Task: estimate the r²SCAN result for B2 AuZn (Pm-3m).
Answer: theoretical band-gap energy 0.00 eV
Measurements on AuZn (Pm-3m) find a band gap of 0 eV (CsCl type, a metal, no gap).

Task: estimate the PBE0@PBE result for rhombohedral lutetium aluminum oxide (LuAl3O6) (R3).
Answer: theoretical maximum gap around the Fermi energy 7.757 eV and theoretical E_LUMO − E_HOMO 7.757 eV

Task: estimate the PBEsol result for monoclinic ordered Mg0.5Cd0.5Te0.25Se0.75 (C2).
Answer: mean interatomic distance between tellurium and its 4 nearest neighbouring atoms 2.772 angstrom and mean interatomic distance between selenium and its 4 nearest neighbouring atoms 2.614 angstrom

Task: estimate the PBEsol result for the monoclinic MoCrSiGe(001) surface (P21) (film 9.7 angstroms in thickness).
Answer: net spin moment 0.32 μB/atom

Task: estimate the PBEsol result for the (11-20) surface of rhombohedral Cu4Al3 intermetallic (R-3m) (film 5.4 angstroms in thickness).
Answer: N(E) within ~0.2 eV of E_F 0.431 states/eV per atom

Task: estimate the PBE result for the hcp Y(10-10) surface (P63/mmc) (film 6.2 angstroms in thickness) (remark: doubtful: it includes the strain energy of another functional's geometry).
Answer: surface energy 0.94 J m⁻²

Q: What does PBEsol give for a neutral Na vacancy (next to 4 Br and 2 Cl) in Na3Cl2Br (I4/mmm) (30-atom cell)?
A: The theoretical maximum gap around the Fermi energy is 4.578 eV and the theoretical E_LUMO − E_HOMO is 0.000 eV.

Task: estimate the LDA (VWN) result for the (100) surface of tetragonal Th2Ga intermetallic (I4/mcm) (film 11.2 angstroms in thickness) (remark: doubtful: it includes the strain energy of another functional's geometry).
Answer: surface energy 1.65 J m⁻²

Task: estimate the r²SCAN result for tetragonal strontium titanium niobium oxide (Sr2TiNbO6) (P4/mmm).
Answer: N(E) within ~0.4 eV of E_F 0.201 states/eV per atom

Task: estimate the LDA result for a neutral Ga-on-Al antisite defect in trigonal ordered Ga1.5Al0.5AsBi (P3m1) (supercell size: 32 atoms, reference: pure elements) (remark: doubtful: it includes the strain energy of another functional's geometry).
Answer: formation enthalpy 0.24 eV

Task: estimate the r²SCAN result for C-site N in rhombohedral ZnSiCS (R3m) (1-in-7 replacement).
Answer: substitution energy -2.08 eV

Q: What does revPBE give for hexagonal ordered InGa0.5Al0.5O3 (P-6m2)?
A: The theoretical maximum gap around the Fermi energy is 1.685 eV and the theoretical E_LUMO − E_HOMO is 1.685 eV.

Task: estimate the RPBE result for the (10-10) surface of D019 MoCo3 (P63/mmc) (4.4 Å film).
Answer: net spin moment 0.60 μB/atom

Task: estimate the PBEsol result for Ti2NbN3 (I4/mmm).
Answer: N(E) within ~0.2 eV of E_F 0.419 states/eV per atom

Q: What does PBE give for the tetragonal WGeSi(100) surface (P4/nmm) (film 11.4 angstroms in thickness)?
A: The N(E) within ~0.2 eV of E_F is 0.521 states/eV per atom.

Q: What does r²SCAN+D4 give for the (11-20) surface of GaAlAs2 (P3m1) (16.0 Å film)?
A: The theoretical lowest direct band-gap energy E_dir is 1.676 eV.

Q: What does r²SCAN give for the rhombohedral KAsF6(11-20) surface (R-3) (film 3.7 angstroms in thickness)?
A: The conduction band minimum below the vacuum level is 3.12 eV.

Q: What does PBE give for the beta-SiC(110) surface (slab thickness 4.6 Å, H-passivated)?
A: The ionization potential is 5.28 eV.

Q: What does Stillinger-Weber (force field) give for monoclinic ordered Zn0.8Cd0.2S0.8Se0.2 (Cm)?
A: The bulk modulus B_0 is 75 GPa.

Task: estimate the MACE-MPA-0+D3(BJ) (machine-learned potential) result for Cd2AsCl (P3m1) (remark: doubtful: it relaxed to a cell whose proportions differ from the given one's by over 8%).
Answer: atomic volume 27.8 Å³/atom

Task: estimate the HSE03 result for Bi-site Pb (site 2 of 2) in a sheet of Bi2InSbTe6 (1-in-4 replacement) (remark: doubtful).
Answer: E_vac − E_F 5.56 eV

Task: estimate the PBE result for Mn-site Fe in Mn2AlB2 MAB phase (Cmmm) (1-in-10 replacement).
Answer: substitution energy 0.23 eV

Q: What does PBEsol give for a 2D sheet of monoclinic HfPtSSe3 (Cm) (2-layer)?
A: The effective mass of electrons is 0.40 m_0.

Q: What does r²SCAN+D4 give for a neutral Li interstitial in MgCdZnO3 (P3m1) (24-atom cell, from the pure elements)?
A: The formation enthalpy is 1.97 eV.

Task: estimate the HSE06@PBE result for a sheet of α-GeSe (Pnma) (2 layers).
Answer: conduction band minimum below the vacuum level 3.30 eV
As measured, GeSe (Pnma) has an electron affinity of 4.27 eV (ionisation energy less the band gap).

Task: estimate the PBE result for Sb-site Ge in tetragonal ordered In0.5Al0.5Sb (P-4m2) (1-in-16 replacement).
Answer: theoretical maximum gap around the Fermi energy 0.272 eV and theoretical E_LUMO − E_HOMO 0.000 eV

Q: What does r²SCAN give for Al substituting for Si (site 1 of 2) in SnSi4Ge5 (I-4m2) (1 in 12)?
A: The unit-cell edge length a is 3.993 angstrom, the c is 28.62 angstrom, the ⟨d_NN⟩ (dopant site, 4-fold coordination) is 2.464 angstrom and the change in cell volume per atom is 0.708 %.

Q: What does PBEsol give for the monoclinic Ta3CN2(010) surface (Cm) (film 5.9 angstroms in thickness)?
A: The average nearest-neighbor distance is 2.089 angstrom, the slab thickness between the outermost nuclei is 4.264 angstrom and the smallest interatomic separation is 2.006 angstrom.

Task: estimate the PBEsol result for the (001) surface of CoNi2Si6 (Immm) (17.0 Å film).
Answer: average nearest-neighbor distance 2.300 angstrom, slab thickness between the outermost nuclei 15.16 angstrom and smallest interatomic separation 2.250 angstrom

Q: What does rev-vdW-DF2 give for a sheet of PdNb2S6 (C2/m) (1 layer)?
A: The E_vac − E_F is 5.80 eV.

Q: What does PBEsol give for a neutral Ge-on-Sn antisite defect (next to 1 Ge and 3 Si) in trigonal ordered Sn0.25Si0.25Ge0.5 (P3m1) (32 atoms/cell)?
A: The average displacement of first-nearest-neighbor atoms away from the defect site is -0.117 angstrom and the largest displacement magnitude among host-lattice atoms is 0.136 angstrom.

Task: estimate the MS2 result for a (110) film of Cu (about 8 Å thick, with Au for the outermost Cu).
Answer: E_vac − E_F 5.02 eV